InGaSeTe [P3m1], two-dimensional structure, number of layers: 2 by PBE+D3(BJ) → cleaving energy 0.34 J/m^2
ZrPt3SeS7, two-dimensional structure by HSE06@PBE → computed bandgap 1.83 eV
MoSeTe [P-3m1], two-dimensional structure, number of layers: 3 by DFT-LDA (remark: doubtful) → ionisation energy 4.48 eV
2H delafossite CuInO2, Pb_In defect, substituted fraction x = 1/8 by PET-OMat-S+D3(BJ) (machine-learned potential) → substitution energy 2.06 eV
δ-Ni2Al3 by DFT-LDA → DOS near E_F (about ±0.4 eV) 0.291 states/eV per atom
Hf2Ga [I4/mcm] by PET-OMat-S (machine-learned potential) → V/N 19.8 A^3/atom; vs measured: volume 19.74 Å³/atom (diffraction)
ScHf2Zr2AlN2 [P3m1] by r²SCAN → computed bandgap 0.00 eV
Si4C3Ge [Amm2], V_Si[0] defect (next to 4 C), 48-atom cell, μ_i = μ_i(pure element) by r2SCAN+rVV10 (remark: doubtful: it includes the strain energy of another functional's geometry) → formation energy 3.43 eV
RuIrSi2 [P4/mmm], (110) surface plane, d_slab = 10.5 Å by r²SCAN → DOS near E_F (about ±0.2 eV) 0.324 states/eV per atom
InAlO3 [P6_3/mmc], V_Al[0] defect, 30 atoms per supercell by HSE03 → computed largest gap near E_F 2.525 eV, computed HOMO-LUMO gap 0.487 eV, net spin magnetisation per cell 3 μB, highest spin moment of any atom 0.632 μB
LiF, (001) surface plane, d_slab = 22.0 Å by GGA-PBE → computed direct band gap 7.205 eV; vs measured: bulk LiF (Fm-3m): band gap 13.6 eV (direct, at zone centre)
Mg3Zn5O8 [Imm2], Cd_Mg defect (site 2 of 3), substituted fraction x = 1/6 by GGA-PBE → substitution energy 3.55 eV